KAg2AsO4(100) slab (I-42m, No. 121), 14.7 Å film by PBE+D3 => ionization energy 5.2 eV
Ta2O5(010) slab (Pmmn, No. 59), 13.0 Å film by PBEsol => ionization energy 5.6 eV
BN (P-6m2), sheet, 3 layers by r²SCAN+rVV10 => ionization energy 6.0 eV
GeZrO4(100) slab (Cmmm, No. 65), 9.9 Å film by PBE => ionization energy 7.5 eV
ZnSnO3 (C2/m), (001) surface, 15.1 Å film by PBE => ionization energy 7.5 eV
Al2CO(11-20) slab (P-6m2, No. 187), 3.5 Å film by PBEsol => ionization energy 5.5 eV
CdSe, (10-10) surface slab, about 8 Å thick, with Te for the outermost Se by SCAN => ionization energy 5.3 eV
GeSb2Se2Te2 (R3m, No. 160), 2D form, 2 layers by r²SCAN+rVV10 (remark: doubtful) => ionization energy 5.2 eV
molybdomenite (PbSeO3), 2D form, 3 layers by HSE06@PBE => ionization energy 6.7 eV
Mg2SnS3(010) slab (Immm, No. 71), 5.5 Å film by r²SCAN => ionization energy 5.1 eV
K5Cl4Br (R-3m), (11-20) surface, 6.8 Å film by PBE => ionization energy 5.5 eV
BeF2(10-11) slab (P6_222, No. 180), 10.0 Å film by PBEsol => ionization energy 8.9 eV
CuInSe2(11-20) slab (P3m1, No. 156), 8.1 Å film by PBE+D3(BJ) => ionization energy 5.1 eV; vs measured: CuInSe2 (I-42d): ionisation energy 5.65 eV (single crystal, (011) face, photoelectron spectroscopy)
ordered Sn0.5Si0.5O2(100) slab (P-42_1m, No. 113), 6.8 Å film by PBE => ionization energy 7.7 eV
monoclinic YNbO4(010) slab, 10.9 Å film by r²SCAN => ionization energy 7.4 eV
rocksalt NaF(001) slab (Fm-3m, No. 225), 7.0 Å film by PW91 => ionization energy 6.8 eV
LiMgH3(11-20) slab (R3c, No. 161), 9.9 Å film by r²SCAN => ionization energy 5.7 eV
rock-salt RbBr (Fm-3m), (110) surface, 9.9 Å film by LDA => ionization energy 5.7 eV
InGaAlSb3 (Cm), (010) surface, 19.9 Å film by r²SCAN => ionization energy 4.8 eV
zinc-blende GaP (F-43m), (110) surface, 7.7 Å film by HSE06@PBE => ionization energy 5.8 eV; vs measured: ionisation energy 5.95 eV ((110) face)
InTaS2Se2(001) slab (P2_1/c, No. 14), 9.5 Å film by PBEsol => ionization energy 4.7 eV
alpha-GeSe (Pnma), sheet, 1 layer by rev-vdW-DF2 => ionization energy 4.7 eV; vs measured: GeSe (orthorhombic (GeS-type, Pnma)): ionisation energy 5.47 eV (photoemission)
TiS3, neutral S vacancy (3-fold site) in a sheet, 32-atom cell by PBEsol (remark: doubtful) => ionization energy 5.5 eV
polar orthorhombic HfO2(100) slab (Pca2_1, No. 29), 10.4 Å film by PBEsol => ionization energy 7.2 eV
gamma-SnF2(001) slab (P4_12_12, No. 92), 6.2 Å film by PBEsol => ionization energy 5.8 eV
rucklidgeite (PbBi2Te4) (R-3m), sheet, 2 layers by HSE06 => ionization energy 5.3 eV
BiSbSeTe2 (P2/m, No. 10), 2D form, 1 layer by HSE03 => ionization energy 5.4 eV
CuPt-ordered InGaSb2 (R3m), (11-20) surface, 9.1 Å film by LDA => ionization energy 4.7 eV
ordered Cd0.5Zn0.5Te(11-20) slab (P3m1, No. 156), 9.0 Å film by PBE => ionization energy 5.4 eV
CdHgSSe (R3m), (11-20) surface, 6.5 Å film by PBE+D3 => ionization energy 5.4 eV
Li2CaSiO4 (I-42m), (100) surface, 7.5 Å film by PBEsol => ionization energy 6.9 eV
MoSSe (C2/m, No. 12), 2D form, 2 layers by HSE06@PBE => ionization energy 5.4 eV